Simulation summary

compound	symmetry	method	average volume per atom [A^3/atom]	experiment
TiIr	Cmcm	GGA-PBEsol	14.6	TiIr (P4/mmm): volume = 15.21 Å³/atom (diffraction)
Pb6Se4S	C2	GGA-PBEsol	28.9	-